DFT results

Crystal; Space group; Case; Functional; Remark; Result; experimental value
barite-type potassium perchlorate; -; -; r²SCAN; -; volume 14.9 Å^3/atom; volume = 14.80 Å³/atom (120 K, diffraction)
Ta3Al2N (tantalum aluminum nitride); P4132; (211) face; r2SCAN+rVV10; -; workfunction 3.92 eV; -
WAl15Bi8As8 (tungsten aluminum bismuth arsenide); C2; -; r2SCAN+rVV10; -; volume 26.9 Å^3/atom; -
calcium zirconate; R-3; -; r²SCAN; -; formation enthalpy -3.58 eV atom⁻¹; CaZrO3 (perovskite, Pnma): formation enthalpy = -3.6625 eV/atom (298.15 K)
Sc6RuTe2 (scandium ruthenium telluride); P-62m; -; r²SCAN; -; "Wulff shape elongation 1.64; degree of flatness of the equilibrium particle shape 1; Wulff area fraction of the main facet family 67 %; weighted surface energy of the Wulff shape 0.87 J/m²; formation energy ΔEf for a 5 nm crystallite -0.632 eV atom⁻¹; sphericity Ψ of the equilibrium particle shape 0.90"; -
CaLa2PtO6 (calcium lanthanum platinum oxide); P21/c; (111) face; r2SCAN+rVV10; -; valence band maximum below the vacuum level 5.04 eV; -
Ca3Ru2O7; Cmc21; (100) surface; r²SCAN; on (100), next to Ca and O; adsorption energy ΔE_ads of H2 dissociated into neighboring fragments, calculated with r2SCAN -0.07 eV; -
CaFeReO6; Pc; -; HSE; -; net magnetic moment μ 0.00 μB per atom; -
Al8C5N; R-3m; -; r²SCAN; -; net magnetic moment μ 0.00 μB per atom; -
spinel cadmium thioaluminate; -; -; r²SCAN; -; "density 3.59 g cm⁻³; formation energy with respect to competing phases 23 meV atom⁻¹; crystal binding energy relative to isolated atoms 4.00 eV atom⁻¹"; density = 3.65 g/cm³ (spinel, metastable high-pressure phase, X-ray density)
(10-11)-oriented μ-Nb7Ni6 surface; -; -; r²SCAN; -; surface energy per unit area 2.59 J/m²; -
Be2Sn2As3P; C2; -; derived from a search for surface states (r2SCAN+rVV10); may differ on a face or cut of like energy; fraction of the bulk semilocal band gap retained at the surface 52 %; -
Ba-Sn compound Ba3Sn2; R-3; (11-20) face; r²SCAN; -; surface energy per unit area 0.48 J/m²; -
Pm-Ag-Cd compound PmAg4Cd; F-43m; -; r²SCAN; -; "density 9.38 g cm⁻³; formation energy with respect to competing phases -13 meV atom⁻¹; total DOS at the Fermi energy 0.48 per eV per atom"; -
wurtzite ZnO; P63mc; -; HSE; -; volume 11.9 Å^3/atom; volume = 11.90 Å³/atom (293 K, diffraction)
SnGe2O6; C2/c; start: r²SCAN; G0W0 from r2SCAN; -; "smallest direct energy gap from single-shot GW with r²SCAN orbitals and eigenvalues 5.31 eV; difference between the direct and fundamental band gaps (G0W0 from r2SCAN) 0.14 eV"; -